crystal, symmetry, system, functional, result, experiment
Cs2SiF6, "Fm-3m, No. 225", at 5 GPa, r2SCAN meta-GGA, V/N 16.6 A^3/atom, Cs2SiF6 (Fm-3m) at ambient pressure: volume = 19.52 Å³/atom (diffraction)
AlIn2GaO6, R3, -, DFT (PBE), bulk modulus B_0 178 GPa, -